Ca2Hf3Ta2O13 (calcium hafnium tantalum oxide) [P-1] by r2SCAN -> net magnetic moment 0.00 μB/atom
LiTl2VO4 (lithium thallium vanadium oxide) [I-4] by r2SCAN -> density 6.94 g/cm³, energy above competing phases 46 meV/atom, cohesive energy 4.65 eV/atom
AcBC2N2 [R-3m] by r2SCAN -> volume 13.4 Å³/atom
B2O3 [Fdd2] by AFQMC on cohesion (against r2SCAN) -> correction by AFQMC to the cohesive energy -0.10 eV per atom
BaMnSiTe4 [I-4] by r2SCAN+rVV10 -> volume 35.1 Å³/atom
BaBe2P2 (barium beryllium phosphide) [P-3m1] by r2SCAN+rVV10 -> volume 18.7 Å³/atom
RhIr2Si2 [P-3m1], no spin by PBE -> volume 14.3 Å³/atom
Li2MgNi2O5 [Cm] by r2SCAN -> volume 8.4 Å³/atom
intermetallic Hf2Rh3Sn3 [P63/mcm] by r2SCAN -> volume 19.3 Å³/atom
Ti3Fe9Si4 (titanium iron silicide) [R-3m] by r2SCAN (remark: the magnetic order is undecided) -> largest atomic moment 2.84 μB, magnetisation 0.26 T, size of the spin polarisation at Fermi level 98 %, lead of parallel spins over the best other order 0.0 meV per magnetic atom
TlZnPO4 [P21] by r2SCAN -> formation energy -2.00 eV/atom
marcasite-type FeSe2 [Pnnm] by r2SCAN -> formation energy -0.30 eV/atom; vs experiment: formation enthalpy = -108.7 kJ/mol (powder, 298.15 K, assessed thermochemical data)
Cs2PaF7 [Pmmn] by HSE06 -> calculated band gap 6.75 eV
CdSe (cadmium selenide) [Fm-3m] by r2SCAN+rVV10 -> density 7.03 g/cm³, cohesive energy 2.68 eV/atom, states at Fermi level 0.043 per eV per atom; vs experiment: CdSe (P63mc): density = 5.74 g/cm³ (300 K), cohesive energy = 484 kJ/mol (heats of formation)
YAlB4 (yttrium aluminum boride) [Pbam] by r2SCAN -> bulk modulus 182 GPa
rhombohedral YOF [R-3m] by r2SCAN -> formation energy -4.21 eV/atom; vs experiment: formation enthalpy = -1235 kJ/mol (powder, 298 K, oxide melt drop solution calorimetry)